DFT results

At the DFT-HSE06 level, InPd6Gd2 (P-3m1, #164) shows a computed electronic band gap of 0.0 eV.
According to PBE0, a He_i (q = 0) center in PbMgCs2 (Cmcm, #63) (32-atom cell) has a computed largest gap near E_F of 1.156 eV and a computed gap between the highest occupied and lowest unoccupied levels of 1.156 eV.
At the DFT-r2SCAN level, Ta10Ge7 (10-10) (P-31m, #162) (13.4 Å film) shows a workfunction of 4.7 eV.
According to DFT-PBEsol, Al2GaInP2Sb2 (Cm, #8) has a V/N of 26 A^3/atom.
At the r2SCAN+SOC level, the (010) surface of Ta2Rh3 (Fdd2) (13.1 Å film) shows a workfunction of 4.5 eV.
At the DFT-r2SCAN level, a Pt_Rh center in RhSrKH6 (F-43m, #216) (1 in 8) shows a unit-cell edge length a of 7.739 Å, an average bond length at the dopant site (6 nearest neighbors) of 1.655 Å and a change in cell volume per atom of 0.274 %.
According to rVV10, a sheet of Sn2InSbTe5 (Cmc21) (2 layers) (remark: doubtful) has a harmonic mean of the directional hole effective masses of 0.180 m₀.
According to DFT (LDA), a V_Pd (q = 0) center in ZnPd4Ti4 (I4/mmm, #139) (27-atom cell) has a near-Fermi-level density of states (DOS, window half-width ≈ 0.4 eV) of 1.011 states/eV per atom.
At the AM05 level, magnetite (Fe3O4) (Fd-3m) shows a near-Fermi-level density of states (DOS, window half-width ≈ 0.4 eV) of 1.079 states/eV per atom, a spin polarisation of the electronic states near the Fermi level of -24.88 % and a largest local magnetic moment (spin contribution) of 3.816 μB. Experimentally, Fe3O4 (Fd-3m) has an ordered moment of 3.82 μB (single crystal, for Fe, 298 K, A (tetrahedral) site, 1.2% Ti, room temperature uncertain).
At the DFT-PBEsol level, Ga4CuY5 (P4/mmm, #123) shows a lowest optical phonon frequency at Γ (imaginary shown as negative) of 51.08 cm-1.
According to vdW-DF2, a Zn_Co center in HfCo2Si2 (I4/mmm, #139) (1 in 10) has a ΔE_sub of 1.9 eV.
According to r2SCAN+D3(BJ), Zr8NO2 (P-3m1, #164) has a formation energy per atom of -1.4 eV atom⁻¹.
According to r2SCAN+rVV10, B substituting for Zn in MgSc4ZnO8 (R3m) (1 in 4) has a ΔE_sub of 2.0 eV.
According to DFT-HSE06, Ni2ScSb (10-10) (P6_3/mmc, #194) (3.6 Å film) has a computed electronic band gap of 0.0 eV.
According to DFT-PBEsol, a (101) surface slab of IrNb (about 9 Å thick, with Mn for the outermost Nb) has a net spin moment of 0.8 μ_B/atom.
According to DFT-r2SCAN, Br substituting for As in NiAs-type AlAs (P63/mmc) (1 in 24) has a ΔE_sub of -0.4 eV.
According to rigid-ion Morse (force field), BaSr2Mg3O6 (C2) has a V/N of 16 A^3/atom.
According to r2SCAN+SOC, a Nb_W center in AgW3 (Pm-3m, #221) (1 in 24) has a near-Fermi-level density of states (DOS, window half-width ≈ 0.4 eV) of 0.597 states/eV per atom.
According to PBEsol+D3(BJ), Zn2Cd3S2Se3 (11-20) (R3m, #160) (4.1 Å film) (remark: doubtful: it includes the strain energy of another functional's geometry) has a surface energy γ of 0.5 J/m².
At the r2SCAN+SOC level, the (100) surface of Ta2Si (I4/mcm) (15.3 Å film) (remark: doubtful: it includes the strain energy of another functional's geometry) shows a surface energy γ of 3.5 J/m².
At the r2SCAN+SOC level, an In_Al center (site 2 of 2) in Al3Pt12Nb (P4/mmm, #123) (1 in 6) (remark: doubtful: it includes the strain energy of another functional's geometry) shows a ΔE_sub of 1.2 eV.
According to MACE-MPA-0 (machine-learned potential), CuNi4Pt5 (110) (P4/mmm, #123) (5.7 Å film) has a surface energy γ of 1.9 J/m².
At the DFT-PBEsol level, ZrAgInSn (Pmmm) shows a computed electronic band gap of 0.0 eV.
According to DFT-r2SCAN, vanadium dioxide (100) (P-1, #2) (9.2 Å film) has a computed electronic band gap of 0.4 eV. Experimentally, bulk VO2 (P-1) has a band gap of 0.6 eV (infrared micro-reflectance and micro-ellipsometry).